{"compound": "Fe₂LaPb", "space_group": "P6₃/mmc, No. 194", "method": "AM05", "electronic DOS in a window of about ±0.2 eV centered on the Fermi energy [states/eV per atom]": 0.926, "spin polarization ratio near the Fermi energy [%]": -22.82, "highest spin magnetic moment among all atomic sites [μB]": 1.877}
{"compound": "ordered SnS₁.₅Te₀.₅", "space_group": "P3m1, No. 156", "system": "+3% [11̄00] uniaxial strain", "method": "PBEsol+D3(BJ)", "electronic DOS in a window of about ±0.2 eV centered on the Fermi energy [states/eV per atom]": 0.251}
{"compound": "Ag₂Al₃NbW₂", "space_group": "Pmm2, No. 25", "system": "at 3 gigapascals", "method": "SOGGA", "electronic DOS in a window of about ±0.2 eV centered on the Fermi energy [states/eV per atom]": 0.463}
{"compound": "AgAl₅Co₂Ni₂", "space_group": "P2/m, No. 10", "system": "at 6 gigapascals", "method": "r²SCAN", "electronic DOS in a window of about ±0.2 eV centered on the Fermi energy [states/eV per atom]": 0.454}
{"compound": "Co₅IrNi₄", "space_group": "P3m1, No. 156", "method": "r²SCAN-L", "electronic DOS in a window of about ±0.2 eV centered on the Fermi energy [states/eV per atom]": 1.021, "spin polarization ratio near the Fermi energy [%]": -54.50, "highest spin magnetic moment among all atomic sites [μB]": 1.808}
{"compound": "ordered Ta₀.₇₅Nb₀.₂₅Ru", "space_group": "I4/mmm, No. 139", "system": "+1.6% [110] uniaxial strain", "method": "vdW-DF3-opt2", "electronic DOS in a window of about ±0.2 eV centered on the Fermi energy [states/eV per atom]": 0.879}
{"compound": "CaCu₆Ga₂", "space_group": "P4/mmm, No. 123", "system": "using the CaCu₆Si₂ cell parameters", "method": "r²SCAN", "electronic DOS in a window of about ±0.2 eV centered on the Fermi energy [states/eV per atom]": 0.332}
{"compound": "TaW₃", "space_group": "Immm, No. 71", "system": "+3% isotropic strain within the (100) plane", "method": "WC", "electronic DOS in a window of about ±0.2 eV centered on the Fermi energy [states/eV per atom]": 0.416, "Fermi velocity averaged over the Fermi surface [10⁵ m/s]": 7.200}
{"compound": "ordered Ta₀.₅Nb₀.₅Mo₄", "space_group": "P4/m, No. 83", "system": "biaxially strained by +1% in the (100) plane, cell otherwise fixed", "method": "r²SCAN", "electronic DOS in a window of about ±0.2 eV centered on the Fermi energy [states/eV per atom]": 0.468, "elastic strain energy [meV per atom]": 5.286, "mean in-plane stress (negative in compression) [GPa]": 5.519}
{"compound": "NOY₈", "space_group": "C2, No. 5", "system": "-1.5% isotropic strain within the (010) plane", "method": "vdW-DF2", "electronic DOS in a window of about ±0.2 eV centered on the Fermi energy [states/eV per atom]": 1.233}
{"compound": "beta-Cr₂N", "space_group": "P3̄1m, No. 162", "method": "revTPSS", "electronic DOS in a window of about ±0.2 eV centered on the Fermi energy [states/eV per atom]": 1.046}
{"compound": "Cu₃HgZn", "space_group": "C2/c, No. 15", "method": "BEEF-vdW", "electronic DOS in a window of about ±0.2 eV centered on the Fermi energy [states/eV per atom]": 0.263}
{"compound": "As2Ga2S3Te3", "space_group": "R3m", "system": "-0.5% biaxial strain in the (0001) plane", "method": "r²SCAN+rVV10", "remark": "doubtful: the average over energy may be far from the value at the Fermi level itself, and can even change the other way", "electronic DOS in a window of about ±0.2 eV centered on the Fermi energy [states/eV per atom]": 0.143}
{"compound": "Cu₃Ge", "space_group": "Pm3̄m, No. 221", "system": "+0.75% [001]/[110] shear strain", "method": "PBEsol+D3(BJ)", "electronic DOS in a window of about ±0.2 eV centered on the Fermi energy [states/eV per atom]": 0.294, "Fermi velocity averaged over the Fermi surface [10⁵ m/s]": 10.11, "elastic strain energy [meV per atom]": 0.187, "shear stress σs [GPa]": 0.656}
{"compound": "Ga₂V", "space_group": "P6₂22, No. 180", "method": "r²SCAN", "electronic DOS in a window of about ±0.2 eV centered on the Fermi energy [states/eV per atom]": 0.752}
{"compound": "FeNbRu₂", "space_group": "P4/mmm, No. 123", "method": "HSE", "electronic DOS in a window of about ±0.2 eV centered on the Fermi energy [states/eV per atom]": 0.251, "spin polarization ratio near the Fermi energy [%]": -19.61, "highest spin magnetic moment among all atomic sites [μB]": 3.668}
{"compound": "CoFe₅Mn₂", "space_group": "P3m1, No. 156", "method": "r²SCAN", "remark": "doubtful: a missing or small moment may come from starting with too little spin, or none", "electronic DOS in a window of about ±0.2 eV centered on the Fermi energy [states/eV per atom]": 1.221}
{"compound": "CInMnTi", "space_group": "P6₃mc, No. 186", "method": "GGA-PBEsol", "electronic DOS in a window of about ±0.2 eV centered on the Fermi energy [states/eV per atom]": 0.577, "spin polarization ratio near the Fermi energy [%]": -24.77, "VRH shear modulus G [GPa]": 92.00, "isotropic Young's modulus in the Voigt–Reuss–Hill (VRH) scheme [GPa]": 229.1, "elastic constant C11 [GPa]": 281.3, "elastic constant C12 [GPa]": 90.62}
{"compound": "BaIn₄IrRh₂", "space_group": "R3̄m, No. 166", "method": "r²SCAN+SOC", "electronic DOS in a window of about ±0.2 eV centered on the Fermi energy [states/eV per atom]": 0.516}
{"compound": "Cu₄In₂Sn", "space_group": "R3̄m, No. 166", "system": "using the Au₄In₂Sn cell parameters", "method": "r²SCAN", "remark": "doubtful", "electronic DOS in a window of about ±0.2 eV centered on the Fermi energy [states/eV per atom]": 0.348}
{"compound": "Ru2AgSn4", "space_group": "R-3m", "method": "AM05", "electronic DOS in a window of about ±0.2 eV centered on the Fermi energy [states/eV per atom]": 0.593}
{"compound": "Al₂CoMnRh₂Ti₂", "space_group": "P4̄m2, No. 115", "method": "HSE", "electronic DOS in a window of about ±0.2 eV centered on the Fermi energy [states/eV per atom]": 0.030}
{"compound": "CoGa₄IrSc₂", "space_group": "Amm2, No. 38", "system": "biaxially strained by +2% in the (001) plane, cell otherwise fixed", "method": "BLYP", "electronic DOS in a window of about ±0.2 eV centered on the Fermi energy [states/eV per atom]": 0.698}
{"compound": "TeZr₇", "space_group": "Fm3̄m, No. 225", "method": "GGA-PBEsol", "electronic DOS in a window of about ±0.2 eV centered on the Fermi energy [states/eV per atom]": 1.101}
{"compound": "MoNbPt₆", "space_group": "P4/mmm, No. 123", "method": "r²SCAN", "electronic DOS in a window of about ±0.2 eV centered on the Fermi energy [states/eV per atom]": 0.671, "spin polarization ratio near the Fermi energy [%]": 72.12, "highest spin magnetic moment among all atomic sites [μB]": 2.052}
{"compound": "Mn₇Ru", "space_group": "I4/mmm, No. 139", "system": "using the V₇Ru cell parameters", "method": "r²SCAN", "electronic DOS in a window of about ±0.2 eV centered on the Fermi energy [states/eV per atom]": 1.328, "spin polarization ratio near the Fermi energy [%]": -15.54, "highest spin magnetic moment among all atomic sites [μB]": 3.701}
{"compound": "post-perovskite Mn₂O₃", "space_group": "Cmcm, No. 63", "method": "GGA-PBEsol", "electronic DOS in a window of about ±0.2 eV centered on the Fermi energy [states/eV per atom]": 0.465, "spin polarization ratio near the Fermi energy [%]": 34.40, "highest spin magnetic moment among all atomic sites [μB]": 4.058, "observed": "Mn2O3 (Pbca): ordered moment 3.1 μB (for Mn, 2 K, neutron powder diffraction)"}
{"compound": "MgScSi₆", "space_group": "P4/mmm, No. 123", "system": "using the MgScGa₆ cell parameters", "method": "DFT-LDA", "electronic DOS in a window of about ±0.2 eV centered on the Fermi energy [states/eV per atom]": 0.370}
{"compound": "InLu₂NSc", "space_group": "P4/mmm, No. 123", "method": "HSE", "electronic DOS in a window of about ±0.2 eV centered on the Fermi energy [states/eV per atom]": 0.357}
{"compound": "I₆TaZr", "space_group": "P3̄1m, No. 162", "method": "mTASK", "remark": "doubtful: a missing or small moment may come from starting with too little spin, or none", "electronic DOS in a window of about ±0.2 eV centered on the Fermi energy [states/eV per atom]": 0.942}
{"compound": "GaNi₂Pt", "space_group": "I4̄m2, No. 119", "method": "DFT-LDA", "electronic DOS in a window of about ±0.2 eV centered on the Fermi energy [states/eV per atom]": 1.260, "Fermi velocity averaged over the Fermi surface [10⁵ m/s]": 2.129}
{"compound": "GeIrMnMo", "space_group": "F4̄3m, No. 216", "system": "+2% [001] uniaxial strain, lateral dimensions fixed", "method": "DFT-LDA", "electronic DOS in a window of about ±0.2 eV centered on the Fermi energy [states/eV per atom]": 0.360, "Fermi velocity averaged over the Fermi surface [10⁵ m/s]": 3.340, "spin polarization ratio near the Fermi energy [%]": 34.54, "highest spin magnetic moment among all atomic sites [μB]": 2.571, "MAE per atom (> 0 for easy axis) [meV per atom]": 0.036, "magnetocrystalline anisotropy energy density (positive for an easy axis) [MJ/m³]": 0.420}